Calculated properties

low cristobalite (SiO2), (001) face, d_slab = 10.7 Å by r2SCAN meta-GGA => conduction band minimum below the vacuum level 4.3 eV [observed: SiO2 (amorphous): electron affinity 0.9 eV (300 K, approximate)]
10H-PbI2, atomically thin sheet, 2L by PBE0@PBE => conduction band minimum below the vacuum level 3.3 eV
ordered Mg0.5Zn0.5SiN2 (space group Pc), neutral Mg vacancy defect, calculated in a cell of 32 atoms by DFT (PBEsol) => avg. 1NN radial relaxation around the defect (+ outward, − inward) 0.141 Å, largest displacement magnitude among host-lattice atoms 0.212 Å
BaNa4Cs (space group P-6m2) by DFT (PBEsol) => volume per atom 47 Å³ per atom
Co3Ir2(001) slab (space group Immm), d_slab = 6.5 Å by r2SCAN meta-GGA => D(E) averaged from about 0.2 eV below to about 0.2 eV above EF 1.207 states/eV per atom, near-EF spin polarization -40.31 %, highest spin moment of any atom 2.072 Bohr magnetons
FeMn(101) slab (space group P4/mmm), d_slab = 7.9 Å by DFT (PBEsol) (remark: doubtful) => D(E) averaged from about 0.2 eV below to about 0.2 eV above EF 1.376 states/eV per atom
Fe3PtNi2 (space group C2/m) by PET-OMat-S (machine-learned potential) => ΔHf -0.1 eV per atom
2H-GaP by HSE06@PBE => computed direct gap Eg,dir 2.030 eV [observed: GaP (P63mc): band gap 2.19 eV (nanostructure, film, 10 K, photoluminescence excitation)]
Al5Mo(10-10) slab (space group P6_322), d_slab = 8.5 Å by DFT (PBE) => surface energy per unit area 1.9 J m-2
CuMnAl2(110) slab (space group P4/mmm), d_slab = 7.9 Å by r2SCAN meta-GGA => total magnetic moment per atom 0.7 μ_B/atom
15R-ZnS, B substituting for Zn (site 3 of 5), dopant: B, 20% by r2SCAN meta-GGA => a-axis lattice constant 3.758 Å, lattice parameter c 44.76 Å, average distance from the dopant site to its 4 nearest neighbors 2.143 Å, change in cell volume per atom -6.836 %
BiSb3Se2Te3S (space group Cm) by PBE+D3(BJ) => alloy formation enthalpy from the Cm parent compounds BiSb3Se2Te4 and BiSb3Se2S4 12.30 meV atom⁻¹